Simulation summary

| crystal | symmetry | system | theory | remark | result | observed |
|---|---|---|---|---|---|---|
| Al4 Cu1 Rh1 | I422 | +1% uniaxial strain along [110] | PBE | - | near-Fermi-level density of states (DOS, window half-width ≈ 0.2 eV) 0.404 states/eV per atom; E<sub>strained</sub> − E<sub>unstrained</sub> 0.618 meV atom⁻¹; longitudinal stress in uniaxial tension (+) or compression (−) 1.274 GPa | - |
| N2 Si1 Zn1 | P-6m2 | - | r²SCAN+rVV10 | - | near-Fermi-level density of states (DOS, window half-width ≈ 0.2 eV) 0.362 states/eV per atom | - |
| As1 Br6 Cs2 Li1 | P4/mmm | - | r2SCAN | - | near-Fermi-level density of states (DOS, window half-width ≈ 0.2 eV) 0.183 states/eV per atom | - |
| Bi1 Br1 W1 | P-6m2 | - | LDA | - | near-Fermi-level density of states (DOS, window half-width ≈ 0.2 eV) 0.797 states/eV per atom | - |
| C15 CaAl<sub>2</sub> | Fd-3m | at 0.5 GPa | PBEsol | - | near-Fermi-level density of states (DOS, window half-width ≈ 0.2 eV) 0.470 states/eV per atom; melting point 1478 K | CaAl2 (Fd-3m) at ambient pressure: melting point = 1352 K |
| Fe1 O6 Pb2 Ta1 | P4/mmm | - | AM05 | not the ground state | near-Fermi-level density of states (DOS, window half-width ≈ 0.2 eV) 0.290 states/eV per atom; spin polarization around the Fermi energy -44.66 %; largest on-site spin moment 3.119 Bohr magnetons | Fe1 O6 Pb2 Ta1 (alloy, R3m): ordered moment = 3.08 μB (for Fe, 10 K, neutron powder diffraction) |
| Fe1 Pd2 Rh1 | Fm-3m | - | rSCAN | - | near-Fermi-level density of states (DOS, window half-width ≈ 0.2 eV) 1.224 states/eV per atom; Fermi velocity averaged over the Fermi surface 2.549 10⁵ m/s; spin polarization around the Fermi energy -25.74 %; largest on-site spin moment 3.445 Bohr magnetons | - |
| O3 Pr2 | P-3m1 | -1% uniaxial strain along [0001] | PBEsol | - | near-Fermi-level density of states (DOS, window half-width ≈ 0.2 eV) 2.243 states/eV per atom; spin polarization around the Fermi energy 100 %; largest on-site spin moment 1.858 Bohr magnetons; E<sub>strained</sub> − E<sub>unstrained</sub> 0.461 meV atom⁻¹; longitudinal stress in uniaxial tension (+) or compression (−) -1.045 GPa | - |
| Co1 Ge4 Ni2 Pd1 | Pm | - | PBEsol | - | near-Fermi-level density of states (DOS, window half-width ≈ 0.2 eV) 0.314 states/eV per atom | - |
| ordered W<sub>0.375</sub>Mo<sub>0.625</sub> | Cmm2 | +1.2% uniaxial strain along [100] | PBEsol | - | near-Fermi-level density of states (DOS, window half-width ≈ 0.2 eV) 0.595 states/eV per atom; E<sub>strained</sub> − E<sub>unstrained</sub> 2.428 meV atom⁻¹; longitudinal stress in uniaxial tension (+) or compression (−) 4.448 GPa | - |
| S4 W1 Zr1 | - | ultrathin sheet, -1% uniaxial strain in its plane, at right angles to a shortest lattice vector | PBE | - | near-Fermi-level density of states (DOS, window half-width ≈ 0.2 eV) 0.597 states/eV per atom; E<sub>strained</sub> − E<sub>unstrained</sub> 1.054 meV atom⁻¹; 2D uniaxial stress σ (positive in tension) -0.906 N/m | - |
| N2 S1 Se1 Ti1 | I-4m2 | on the lattice of HfSeN2S | PBE+SOC | - | near-Fermi-level density of states (DOS, window half-width ≈ 0.2 eV) 0.710 states/eV per atom | - |